Computed values

Q: What does PBEsol give for an isolated sheet of Hf2PtSe4Te2 (remark: doubtful)?
A: The CBM depth below vacuum is 4.52 eV.

Task: estimate the HSE06 result for NpS2 [P4/nmm].
Answer: net magnetization 1.27 μB per atom

Q: What does PBEsol give for Ru6CoRhAl8 [Cmmm]?
A: The energy of mixing ΔE_mix (reference states: Ru3CoAl4 and Ru3RhAl4, both in space group I4/mmm) is 0.823 meV/atom.

Task: estimate the PET-OMAD-S (machine-learned potential) result for Ga6Al4AsN3P6 [C2].
Answer: mean atomic volume 17.1 Å^3/atom

Q: What does PBE0 give for a neutral tin antisite on the sulfur site (site 4 of 4) in TiSnPt2S8 [P2/m] (24 atoms per supercell) (remark: doubtful)?
A: The total magnetic moment per cell is 0.500 μ_B and the largest atomic spin magnetic moment is 0.419 μ_B.

Q: What does r2SCAN give for YRh2Sn [I4/mmm]?
A: The E_f is -0.83 eV per atom.

Task: estimate the optB88-vdW result for Mg2VO4 [Fd-3m].
Answer: electronic density of states near the Fermi level (within about 0.4 eV) 0.370 states/eV per atom, electron spin polarization in an energy window around E_F 99.87 % and largest atomic spin magnetic moment 0.940 μ_B

In experiments on CuBS2 (I-42d), the optical gap is 3.61 eV (at an unstated temperature, by diffuse reflectance, on a powder).
Q: What does HSE06 give for chalcopyrite CuBS2?
A: The calculated widest band gap in the vicinity of the Fermi level is 2.762 eV and the calculated occupied-unoccupied gap is 2.762 eV.

Q: What does LDA give for a (101)-oriented surface of MoRh3Zn2 [P4/mmm] (10.9 Å slab)?
A: The WF is 4.61 eV.

Task: estimate the vdW-DF2 result for a (10-10)-oriented surface of IrPd2Te6 [P-31m] (18.5 Å slab).
Answer: WF 5.03 eV

Task: estimate the PBEsol+DMFT result for Ti substituting for Al in Sr3Al2P4 [C2/c] (25% Ti).
Answer: long-time d-shell moment in the paramagnet (maximum over sites) 0.654 μ_B and maximum short-time (τ = 0) d-shell moment 1.607 μ_B

Q: What does AM05 give for La2CuZnSi2 [P-6m2]?
A: The electronic density of states near the Fermi level (within about 0.2 eV) is 0.870 states/eV per atom.